Computed values

Formula; Symmetry; Case; measured; Method; Remark; Result
Sn2GeSi; Cm; neutral O interstitial, 24-atom cell, from the pure elements; -; DFT-LDA; doubtful: it includes the strain energy of another functional's geometry; formation energy -2.55 eV
AgAu₂; I4/mmm, no. 139; (0 0 1) surface, 12.3 Å slab; -; DFT (PBEsol); -; work function 5.10 eV
gamma-H4NBr; P4/nmm; -; volume 11.70 Å³/atom (diffraction); HSE06+D3; -; volume per atom 11.2 Å3/atom
AlIrMgTi; F4̄3m, no. 216; (1 1 0) surface, 8.8 Å slab; -; WC; doubtful: it includes the strain energy of another functional's geometry; surface energy σ 1.89 J/m2
Fe₂Mo; P6₃/mmc, no. 194; (101̄0) surface, 12.0 Å slab; -; vdW-DF2; -; magnetic moment 0.48 μB/atom
Ca3Sc2HfAs6; C2/m; (010) surface, 17.7 Å film; -; DFT (PBEsol); -; surface energy σ 0.88 J/m2
MoNb₄Ta₄; I4/mmm, no. 139; (1 1 0) surface, 13.8 Å slab; -; r²SCAN+SOC; doubtful: it includes the strain energy of another functional's geometry; surface energy σ 2.34 J/m2
AlHfNiPd; P6₃mc, no. 186; (112̄0) surface, 10.4 Å slab; -; DFT (r2SCAN); -; surface energy σ 2.07 J/m2
Cu2I3; Cc; (010) surface, 18.4 Å film; -; hybrid DFT (HSE06); doubtful: it includes the strain energy of another functional's geometry; surface energy σ 0.10 J/m2
Hg5O4Br2; Ibam; -; -; HISS; -; "calculated maximum gap around the Fermi energy 1.757 eV; calculated ε(lowest unoccupied) − ε(highest occupied) 1.757 eV"
AuHfIn; Cmcm, no. 63; (0 0 1) surface, 6.8 Å slab; -; mBEEF; -; DOS near EF (about ±0.2 eV) 0.615 states/eV per atom
Co₃NiSi₄Zr₄; Pm, no. 6; -; -; MS-PBEl; -; DOS near EF (about ±0.4 eV) 0.654 states/eV per atom
Nb₁₄RhW; Cmmm, no. 65; neutral antisite tungsten on the niobium sublattice (W_Nb) (site 3 of 6), 32-atom supercell, referenced to the pure elements; -; DFT (PBEsol); -; formation energy -0.09 eV
SrTl2O2; R-3m; sheet, 3 layers; -; r²SCAN+D4; -; CBM depth below vacuum 2.95 eV
lead metastannate (PbSnO₃); C2/m, no. 12; -; -; DFT (r2SCAN); -; median optical transition energy E_med 6.883 eV
Mg3RhPt2; P-3m1; (10-10) surface, 7.6 Å film; -; DFT-LDA; -; work function 4.24 eV